First-principles data

When Ga5InN6 (Cm, monoclinic) (+2% strain applied along the [001] axis) is calculated with PBEsol, the atomic volume is 12.1 Å³/atom.

We ran PET-OMAD-S+D3(BJ) (machine-learned potential) on HgTe (P3_221, trigonal) (-2.25% strain applied along the [1-100] axis) and found that its atomic volume is 27.2 Å³/atom. Measurements on unstrained HgTe (F-43m) find a volume of 33.50 Å³/atom (diffraction).

We ran SevenNet-l3i5 (machine-learned potential) on Ni2Ti2GeSi3 (Pm, monoclinic) (remark: doubtful: it relaxed to a cell whose proportions differ from the given one's by over 8%) and found that its atomic volume is 14.3 Å³/atom.

We ran PET-MAD-S 1.6+D3(BJ) (machine-learned potential) on Mo2WS6 (Cm, monoclinic) and found that its atomic volume is 17.8 Å³/atom.

When GaTlPAs (Pmm2, orthorhombic) (biaxial ε_∥ = +1.5%, (001) plane) is calculated with PBE, the atomic volume is 26.5 Å³/atom.

When InAlCO (R3m, rhombohedral) (at 20 GPa) is calculated with PBEsol, the atomic volume is 12.4 Å³/atom.

We ran LDA on SnGeSe2 (Pmn2_1, orthorhombic) (biaxial ε_∥ = +1.6%, (010) plane) and found that its atomic volume is 24.2 Å³/atom.

We ran PBE on Al3Y2BN6 (Cm, monoclinic) (at 1.5 GPa) and found that its atomic volume is 12.3 Å³/atom.

When Cu3Au-type Rh3Hf (biaxial ε_∥ = -3.6%, (001) plane) is calculated with rev-vdW-DF2, the atomic volume is 14.7 Å³/atom. As measured, unstrained Rh3Hf (Pm-3m) has a volume of 14.96 Å³/atom (diffraction).

When Ni4WTi (C2/m, monoclinic) is calculated with PBE, the atomic volume is 12.4 Å³/atom.

When RuZrSr2O6 (C2/m, monoclinic) (+0.75% strain applied along the [100] axis) is calculated with PBEsol, the atomic volume is 12.8 Å³/atom.

We ran PBEsol on SnSi2CGe2 (P3m1, trigonal) and found that its atomic volume is 19.4 Å³/atom.

We ran PET-OMat-S (machine-learned potential) on HgZnO2 (P3m1) (at 10 GPa) and found that its atomic volume is 13.7 Å³/atom.

We ran LDA on tetragonal TiPbO3 (at 4 GPa) and found that its atomic volume is 11.7 Å³/atom. In the lab, TiPbO3 (P4mm) at ambient pressure shows a volume of 12.68 Å³/atom (298 K, diffraction).

We ran PBE+D3(BJ) on MoW3S4Se4 (Cm, monoclinic) (biaxial ε_∥ = -0.8%, (100) plane) and found that its atomic volume is 18.4 Å³/atom.

We ran SevenNet-0 (machine-learned potential) on trirutile Ta2NiO6 and found that its atomic volume is 11.7 Å³/atom. When it is measured, the volume is 11.33 Å³/atom (diffraction).

When GaPt5P (P4/mmm, tetragonal) is calculated with PBE, the atomic volume is 15.4 Å³/atom.

We ran PBEsol on Co3NiGe2 (Pm) and found that its atomic volume is 11.2 Å³/atom.

When Ti3ZrGe4Si4 (C2, monoclinic) (-1% strain applied along the [001] axis) is calculated with PBEsol, the atomic volume is 15.2 Å³/atom.

When AlB3As4 (Imm2) is calculated with GFN1-xTB (tight binding) (remark: doubtful: it relaxed to a cell whose proportions differ from the given one's by over 8%), the atomic volume is 16.7 Å³/atom.

We ran PET-OMAD-S (machine-learned potential) on CdMg2PI2Cl (P4/mmm, tetragonal) (+1% strain applied along the [001] axis) and found that its atomic volume is 25.9 Å³/atom.

We ran optB88-vdW on MoO3 (Cmcm, orthorhombic) (at 1 GPa) and found that its atomic volume is 12.4 Å³/atom. When MoO3 (Pnma) at ambient pressure is measured, the volume is 12.68 Å³/atom (293 K, diffraction).

We ran SevenNet-0+D3(BJ) (machine-learned potential) on KLiTa2O6 (Pmm2) and found that its atomic volume is 12.7 Å³/atom.

We ran PBEsol+D3 on HP3-SiS2 and found that its atomic volume is 20.8 Å³/atom. Experiment gives it a volume of 21.34 Å³/atom (diffraction).